Computed values

Q: What does HISS give for cubic AlAs (+1.5% biaxial strain in the (110) plane, other dimensions held)?
A: The computed smallest direct gap is 3.004 eV.
Measurements on unstrained AlAs (zinc blende, F-43m) find a smallest direct gap of 2.9 eV (photoresponse of surface barrier contact).